Simulation summary

Formula	Symmetry	System	measured	Functional	Remark	Result
Ca2N	R-3m	-	volume 24.02 Å³/atom (298 K, diffraction)	LDA	-	volume per atom 22 Å^3/atom
Cu3Ni	P4/mmm	-	-	PBEsol	-	density 9.322 g/cm3; ⟨dNN⟩ 2.486 angstrom; lattice parameter along the a axis 2.506 angstrom; unit-cell edge length c 7.071 angstrom; Ni-site bond length averaged over the 12 nearest neighbours 2.488 angstrom
Al4Se3S	P3m1	-	-	LDA	doubtful: it includes the strain energy of another functional's geometry	ΔEf -0.7 eV/atom
CuNi2S4	Fd-3m	-	-	PBE	-	mean density of states in a window of roughly ±0.4 eV centred on EF 0.598 states/eV per atom
VO2	P42/mnm	on the lattice of SnO2	-	PBEsol	-	mean density of states in a window of roughly ±0.2 eV centred on EF 1.063 states/eV per atom; near-EF spin polarization 100 %; largest local magnetic moment (spin contribution) 1.192 μB
AlB2-type CaSi2	-	-	CaSi2 (R-3m): formation enthalpy -113 kJ/mol (give or take 0.017, at 298 K, from vapour pressures by Knudsen effusion)	PET-OMAD-S (machine-learned potential)	-	ΔEf -0.4 eV/atom
Mo2STe3	P3m1	-	-	LDA	-	calculated electronic band gap 0.2 eV
Ni2RuCoZr2Si4	C222	-	-	r2SCAN	-	mean density of states in a window of roughly ±0.2 eV centred on EF 0.396 states/eV per atom; near-EF spin polarization -2.92 %; largest local magnetic moment (spin contribution) 0.922 μB
Ga2Tl2SSe3	P3m1	at 1.5 GPa	-	PBE+D3(BJ)	-	change in cell volume -4.373 %
MoTaHfC3	C2/c	+1% uniaxial strain along [010]	-	PET-MAD-S 1.6 (machine-learned potential)	-	volume per atom 11 Å^3/atom
GaS	-	sheet, on the lattice of GaSe	-	PET-OMAD-S (machine-learned potential)	without LO-TO splitting	highest Γ-point phonon frequency 325 cm⁻¹
Hf2ScAlO7	C2	-	-	optB88-vdW	doubtful: it includes the strain energy of another functional's geometry	ΔEf -3.6 eV/atom